DFT results

[PBEsol] CaSrTi2O6 [Amm2, No. 38], biaxially strained by -3% in the (001) plane, cell otherwise fixed: harmonic mean of the directional hole effective masses = 1.188 m0, E_strain = 30.14 meV/atom, mean in-plane stress σ_∥ (positive = tensile) = -14.85 GPa
[optB88-vdW] PbSe, sheet: harmonic mean of the directional hole effective masses = 0.148 m0
[mBJ] Al4Se3S [P3m1], on the lattice of Ga4Se3S: electron band mass = 0.63 m0
[LDA] Mn6InSnC2 [P4/mmm]: formation energy = -0.04 eV atom⁻¹
[PBE+D3(BJ)] VPt2Te6 [C2/m]: ⟨d_NN⟩ (Te site, 3-fold coordination) = 2.707 Å
[GLLB-SC] ordered Cd0.5Zn0.5Te [P3m1, No. 156], ε_biax = +1% in the (0001) plane: electron band mass = 0.09 m0
[PBE] MgZn3Cd2O6 [Cm, No. 8], ε_biax = +2% in the (100) plane: electron band mass = 0.13 m0
[PBE] TiMn2P [I41/amd, No. 141]: average volume per atom = 12.3 Å³ per atom
[r2SCAN] Rb2CoF5 [C2/m]: magnetization M = 0.00 μ_B/atom
[rev-vdW-DF2] Mg2SnGeO4 [Cm, No. 8], -3% strain applied along the [100] axis: average volume per atom = 12.8 Å³ per atom
[PBE] SnSiO4 [Pmn21], -2.4% biaxial strain in the (001) plane: E_strain = 13.75 meV/atom, mean in-plane stress σ_∥ (positive = tensile) = -8.784 GPa
[PBE] Hf3Ta2Nb2N7 [R3m, No. 160]: formation energy = -1.29 eV atom⁻¹
[LDA] cubic Mg2Sn, 2 GPa: DOS near E_F (about ±0.2 eV) = 0.064 states/eV per atom
[PBE+U] B4 ZnO, -0.8% strain applied along the [1-100] axis: average volume per atom = 11.7 Å³ per atom; vs measured: unstrained ZnO (P63mc): volume = 11.90 Å³/atom (293 K, diffraction)
[PET-OMAD-S (machine-learned potential)] YAlN2 [C2/m, No. 12]: K_0 = 129 GPa
[HSE06] MgHg2Zn3Se6 [P31m, No. 157]: theoretical smallest valence-to-conduction band gap at the same k-point = 1.704 eV
[PET-OMat-S (machine-learned potential)] LaF3 [Pnma, No. 62]: lowest Γ-point phonon frequency excluding acoustic modes (imaginary reported as negative) = 75.06 cm-1
[PBE] HfNi2Si2 [I4/mmm, No. 139], 3 GPa: dilatation ΔV/V = -1.647 %
[HSE06] WS2 [P63/mmc, No. 194], ε_biax = +1% in the (0001) plane: theoretical band gap E_g = 1.41 eV; vs measured: unstrained WS2 (P63/mmc): band gap = 1.32 eV (indirect, bulk)
[MACE-MPA-0 (machine-learned potential)] ordered Ta0.25Nb0.75Se2 [P2/m, No. 10], -0.75% strain applied along the [100] axis: E_strain = 0.206 meV/atom, axial stress under uniaxial loading (tensile positive) = -0.412 GPa
[PET-OMAD-S+D3(BJ) (machine-learned potential)] Rb2NaBiCl6 [P4/mmm, No. 123], ε_biax = +2% in the (001) plane: average volume per atom = 31.8 Å³ per atom
[PBE] wurtzite BeTe [P63mc, No. 186], ε_biax = -1.2% in the (0001) plane: lowest Γ-point phonon frequency excluding acoustic modes (imaginary reported as negative) = 67.78 cm-1, ε_∞ (isotropic average) = 7.411; vs measured: unstrained BeTe (zinc blende, F-43m): electronic permittivity = 7 (298 K, infrared reflection)
[PBEsol] Co3GeSi2 [Cmmm, No. 65]: maximum first-shell bond length around silicon = 2.836 Å
[SevenNet-0 (machine-learned potential)] GeSn2N4 [R3m, No. 160]: lowest Γ-point phonon frequency excluding acoustic modes (imaginary reported as negative) = 84.93 cm-1
[PBEsol] InAlO3 [P63/mmc, No. 194] (remark: without LO-TO splitting): ω_max(Γ) = 760 cm-1
[MACE-MPA-0 (machine-learned potential)] In2CO [P4/mmm, No. 123], ε_biax = +2% in the (001) plane: average volume per atom = 14.0 Å³ per atom
[r2SCAN] CsNiGeO4 [P63, No. 173]: theoretical gap between occupied and unoccupied bands at the sampled k-points (may overestimate the band gap, reported as 0 below 0.1 eV) = 1.29 eV
[vdW-DF-cx] Ba2S3 [I41md, No. 109], +1.5% strain applied along the [001] axis: electron band mass = 0.59 m0
[PBEsol] ZrMo3C2N2 [P-3m1, No. 164]: DOS near E_F (about ±0.2 eV) = 0.368 states/eV per atom
[PBEsol] hcp Pt: average volume per atom = 15.1 Å³ per atom; vs measured: Pt (Fm-3m): volume = 15.09 Å³/atom (diffraction)
[PBEsol] CaHoPd2 [Fm-3m], -1.5% biaxial strain in the (001) plane (remark: not the ground state; doubtful): DOS(E_F) = 2.236 states/eV per atom
[LDA] Pb2ZrTiO6 [P4/mmm, No. 123]: average volume per atom = 12.9 Å³ per atom